Computed values

Q: What does ωB97X give for Hf substituting for Sc in Cs2ScCl5 (P4/mmm) (1 in 4) (remark: doubtful)?
A: The calculated largest gap near E_F is 5.224 eV.

Task: estimate the DFT-HSE06 result for Cs substituting for K in KAcCl4 (P4/mmm) (1 in 4).
Answer: calculated largest gap near E_F 5.813 eV and calculated energy gap between occupied and unoccupied states 5.813 eV

Q: What does DFT (LDA) give for V_I⁰ (site 2 of 2) in I₆LaNa₂Tl (R3, rhombohedral) (cell size N_atoms = 30)?
A: The calculated largest gap near E_F is 2.322 eV and the calculated energy gap between occupied and unoccupied states is 0.313 eV.

Task: estimate the DFT-HSE06 result for CaCuSTe₂Y (Cmcm, orthorhombic).
Answer: calculated largest gap near E_F 1.173 eV and calculated energy gap between occupied and unoccupied states 1.173 eV

Q: What does DFT (LDA) give for LiLuS2 (R-3m)?
A: The calculated largest gap near E_F is 1.804 eV and the calculated energy gap between occupied and unoccupied states is 1.804 eV.

Task: estimate the DFT-r2SCAN result for F₆GaNb (R3̄, rhombohedral).
Answer: calculated largest gap near E_F 3.589 eV and calculated energy gap between occupied and unoccupied states 3.589 eV

Q: What does DD-r2SCANH give for Al₂N₃Sc (P6̄m2, hexagonal)?
A: The calculated largest gap near E_F is 4.252 eV and the calculated energy gap between occupied and unoccupied states is 4.252 eV.

Q: What does DFT-HSE06 give for I₆LaRbTl₂ (R3, rhombohedral)?
A: The calculated largest gap near E_F is 3.851 eV and the calculated energy gap between occupied and unoccupied states is 3.851 eV.

Q: What does r2SCAN+D3(BJ)-ATM give for Ge₂Se₈SiSn (P4̄, tetragonal)?
A: The calculated largest gap near E_F is 1.923 eV and the calculated energy gap between occupied and unoccupied states is 1.923 eV.

Q: What does HLE16 give for Fr₂Te₂Zn (C2/c, monoclinic)?
A: The calculated largest gap near E_F is 2.941 eV and the calculated energy gap between occupied and unoccupied states is 2.941 eV.

Task: estimate the r2SCANh result for Co_Mo (site 1 of 2) in β′-molybdic oxide (site fraction 1/8).
Answer: calculated largest gap near E_F 1.760 eV, calculated energy gap between occupied and unoccupied states 1.760 eV, net spin magnetisation per cell 3 μB and maximum spin magnetic moment on a single atom 1.018 μB
In the lab, undoped MoO3 (α, orthorhombic) shows a band gap of 3.0 eV (bulk, approximate value).

Task: estimate the DFT-HSE06 result for Ag₂O₄SiZn (Pc, monoclinic).
Answer: calculated largest gap near E_F 2.244 eV and calculated energy gap between occupied and unoccupied states 2.244 eV

Task: estimate the DFT-HSE06 result for I_Br⁰ in Br₄Cs₂I₂Sn (I4/mmm, tetragonal) (cell size N_atoms = 36).
Answer: calculated largest gap near E_F 2.065 eV and calculated energy gap between occupied and unoccupied states 1.581 eV
In the lab, Br4Cs2I2Sn (alloy, Fm-3m) shows an optical gap of 1.63 eV (film, UV-vis-NIR absorption edge).

Task: estimate the DFT-HSE06 result for Ag_Sn in ilmenite cadmium metastannate (R3̄, rhombohedral) (12.5% Ag-doped).
Answer: calculated largest gap near E_F 1.318 eV, calculated energy gap between occupied and unoccupied states 0.000 eV, net spin magnetisation per cell 1 μB and maximum spin magnetic moment on a single atom 0.442 μB
Experimentally, undoped CdSnO3 (ilmenite, R-3) has a band gap of 3.07 eV.

Task: estimate the DFT-r2SCAN result for Ag₂HfRb₂S₄ (C222, orthorhombic).
Answer: calculated largest gap near E_F 2.307 eV and calculated energy gap between occupied and unoccupied states 2.307 eV

Task: estimate the AK13 result for Seᵢ⁰ in orthorhombic gallium sesquiselenide (cell size N_atoms = 45).
Answer: calculated largest gap near E_F 1.040 eV and calculated energy gap between occupied and unoccupied states 1.040 eV
Experimentally, undoped Ga2Se3 (phase not stated) has a band gap of 1.9 eV.